tetragonal titanium silver hydride Ti₂AgH₂ (I4/mmm, tetragonal) by DFT-LDA -> mean density of states in a window of roughly ±0.2 eV centred on E_F 0.646 states/eV per atom
L12 Mn₃Ge, -1% equibiaxial strain in (001) by HSE06 hybrid DFT -> mean density of states in a window of roughly ±0.2 eV centred on E_F 0.581 states/eV per atom, DOS spin polarization near E_F -54.87 %, largest single-site spin moment (m_max) 4.321 μB; vs experiment: unstrained Mn3Ge (Pm-3m): ordered moment = 0.87 μB (powder, for Mn, saturation magnetisation per Mn)
rhombohedral La-Ag-In compound LaAgIn₂ (R3m, rhombohedral), with the lattice vectors of SrAgIn₂ by r2SCAN+SOC -> mean density of states in a window of roughly ±0.2 eV centred on E_F 0.676 states/eV per atom, average electron speed at the Fermi level 3.669 10⁵ m/s
Mn3Si2Al (Cmmm), on the lattice of Mn3Ga2Al by r2SCAN meta-GGA -> mean density of states in a window of roughly ±0.2 eV centred on E_F 0.646 states/eV per atom, DOS spin polarization near E_F 14.79 %, largest single-site spin moment (m_max) 2.978 μB
anti-CdI2-type Ti2O (P-3m1) by PBEsol+U -> mean density of states in a window of roughly ±0.2 eV centred on E_F 0.368 states/eV per atom, average electron speed at the Fermi level 3.915 10⁵ m/s
MoNi4 (I4/m), +3% biaxial strain in the (001) plane, other dimensions held by TM -> mean density of states in a window of roughly ±0.2 eV centred on E_F 1.087 states/eV per atom
tetragonal Li-In compound Li₂In (I4/mmm, tetragonal), with the lattice vectors of Mg₂In by optB88-vdW -> mean density of states in a window of roughly ±0.2 eV centred on E_F 0.365 states/eV per atom
rhombohedral TiMoCN (R3̄m, rhombohedral) by DFT (PBEsol) -> mean density of states in a window of roughly ±0.2 eV centred on E_F 0.476 states/eV per atom, Voigt–Reuss–Hill shear modulus 155.9 GPa, E_VRH 402.4 GPa, C11 520.3 GPa, C12 172.4 GPa, C13 261.8 GPa
hexagonal titanium indium magnesium carbide Ti₄InMgC₂ (P6̄m2, hexagonal) by OFR2 -> mean density of states in a window of roughly ±0.2 eV centred on E_F 0.575 states/eV per atom
CaAg5Ga (I-4m2) by BEEF-vdW -> mean density of states in a window of roughly ±0.2 eV centred on E_F 0.364 states/eV per atom
tetragonal strontium yttrium ruthenium germanide SrYRu₂Ge₂ (P4mm, tetragonal) by LAK -> mean density of states in a window of roughly ±0.2 eV centred on E_F 0.625 states/eV per atom
Li2B (R-3m) by r2SCAN+D3(BJ) -> mean density of states in a window of roughly ±0.2 eV centred on E_F 0.241 states/eV per atom, directionally averaged bare plasma frequency 5.251 eV, bare in-plane plasma frequency ω_p,ab 5.965 eV, intraband plasma energy for polarisation parallel to the c axis 3.398 eV, mean ρ_0 × λ over crystal directions 14.00 10⁻¹⁶ Ω m², basal-plane ρλ 11.09 10⁻¹⁶ Ω m²
tetragonal Hf-Ru-Ni compound Hf₂RuNi (P4/mmm, tetragonal) by HSE06 hybrid DFT -> mean density of states in a window of roughly ±0.2 eV centred on E_F 0.530 states/eV per atom, average electron speed at the Fermi level 5.114 10⁵ m/s
orthorhombic ordered Sn₀.₅Ge₂.₅Pb (Cmm2, orthorhombic) by v2-sregTM -> mean density of states in a window of roughly ±0.2 eV centred on E_F 0.118 states/eV per atom
tetragonal Ca-In-Zn compound CaIn₃Zn (I4mm, tetragonal) by AM05 -> mean density of states in a window of roughly ±0.2 eV centred on E_F 0.227 states/eV per atom
tetragonal InGeGaTe₃ (I4mm, tetragonal), -1% equibiaxial strain in (100) by HSE06 hybrid DFT (remark: doubtful: the average over energy may be far from the value at the Fermi level itself, and can even change the other way) -> mean density of states in a window of roughly ±0.2 eV centred on E_F 0.324 states/eV per atom
tetragonal Ta-Ag-Cu compound TaAg₂Cu₃ (P4mm, tetragonal), pressure: 8 GPa by r2SCAN+D3(BJ)-ATM -> mean density of states in a window of roughly ±0.2 eV centred on E_F 0.476 states/eV per atom
rhombohedral Ga₄BP₄Sb (R3m, rhombohedral) by HSE06 hybrid DFT -> mean density of states in a window of roughly ±0.2 eV centred on E_F 0.038 states/eV per atom
SrCa2LaNi (P4/mmm) by r2SCAN+rVV10 -> mean density of states in a window of roughly ±0.2 eV centred on E_F 0.708 states/eV per atom
orthorhombic V-W-Ru compound V₄WRu (Cmmm, orthorhombic) by HSE06 hybrid DFT -> mean density of states in a window of roughly ±0.2 eV centred on E_F 0.383 states/eV per atom, Voigt–Reuss–Hill shear modulus 115.9 GPa, E_VRH 302.4 GPa, ν (Hill average) 0.305, longitudinal wave speed c_L in a polycrystal 6.395 km/s, polycrystalline shear wave velocity 3.388 km/s
orthorhombic hafnium titanium aluminum carbide HfTi₂AlC₄ (Pmmm, orthorhombic), with the lattice vectors of HfZr₂AlC₄ by r2SCAN meta-GGA -> mean density of states in a window of roughly ±0.2 eV centred on E_F 0.367 states/eV per atom
tetragonal Sc-Ru-Ir compound Sc₃Ru₂Ir (P4/mmm, tetragonal) by HSE06 hybrid DFT -> mean density of states in a window of roughly ±0.2 eV centred on E_F 0.414 states/eV per atom
tetragonal Pd-Cu-Al compound Pd₂CuAl₃ (P4/mmm, tetragonal) by HSE12s -> mean density of states in a window of roughly ±0.2 eV centred on E_F 0.231 states/eV per atom
HfTiSi (I4/mmm) by r2SCAN meta-GGA -> mean density of states in a window of roughly ±0.2 eV centred on E_F 0.827 states/eV per atom, bare in-plane plasma frequency ω_p,ab 4.191 eV, mean ρ_0 × λ over crystal directions 10.99 10⁻¹⁶ Ω m², basal-plane ρλ 10.29 10⁻¹⁶ Ω m², product of resistivity and electron mean free path along the c direction 12.73 10⁻¹⁶ Ω m²
RhPdO₂ delafossite, uniaxially strained by -1% along [112̄0] by OFR2 -> mean density of states in a window of roughly ±0.2 eV centred on E_F 0.157 states/eV per atom, average electron speed at the Fermi level 5.567 10⁵ m/s, strain energy per atom 0.499 meV atom⁻¹, stress along the uniaxial loading direction (positive for tension) -1.385 GPa
orthorhombic CaMgAgAuGa (C222₁, orthorhombic) by WC -> mean density of states in a window of roughly ±0.2 eV centred on E_F 0.449 states/eV per atom
Au3AsTe4 (I-42m), +0.75% biaxial strain in the (001) plane by r2SCAN+D4 -> mean density of states in a window of roughly ±0.2 eV centred on E_F 0.396 states/eV per atom, strain energy per atom 0.402 meV atom⁻¹, average in-plane stress (tensile positive) 0.269 GPa
tetragonal Nb-Cu compound Nb₅Cu (P4/mmm, tetragonal) by r2SCAN meta-GGA -> mean density of states in a window of roughly ±0.2 eV centred on E_F 0.979 states/eV per atom, directionally averaged bare plasma frequency 5.970 eV, bare in-plane plasma frequency ω_p,ab 6.482 eV, intraband plasma energy for polarisation parallel to the c axis 4.784 eV, mean ρ_0 × λ over crystal directions 7.156 10⁻¹⁶ Ω m², basal-plane ρλ 5.975 10⁻¹⁶ Ω m²
orthorhombic scandium aluminum silicide Sc₂AlSi₂ (Immm, orthorhombic) by DFT (PBEsol) -> mean density of states in a window of roughly ±0.2 eV centred on E_F 0.504 states/eV per atom, Voigt–Reuss–Hill shear modulus 71.04 GPa, E_VRH 174.3 GPa, directionally averaged bare plasma frequency 4.215 eV, mean ρ_0 × λ over crystal directions 14.34 10⁻¹⁶ Ω m², ν (Hill average) 0.227
B1 scandium monoselenide, +2% equibiaxial strain in (001) by WC -> mean density of states in a window of roughly ±0.2 eV centred on E_F 0.669 states/eV per atom, average electron speed at the Fermi level 6.054 10⁵ m/s
tetragonal Mg-Rh-Ni compound Mg₄RhNi (P4/mmm, tetragonal) by r2SCAN-L (remark: doubtful) -> mean density of states in a window of roughly ±0.2 eV centred on E_F 0.397 states/eV per atom
tetragonal iridium nickel zinc boride IrNi₂ZnB (P4/mmm, tetragonal) by vdW-DF-C09 -> mean density of states in a window of roughly ±0.2 eV centred on E_F 0.263 states/eV per atom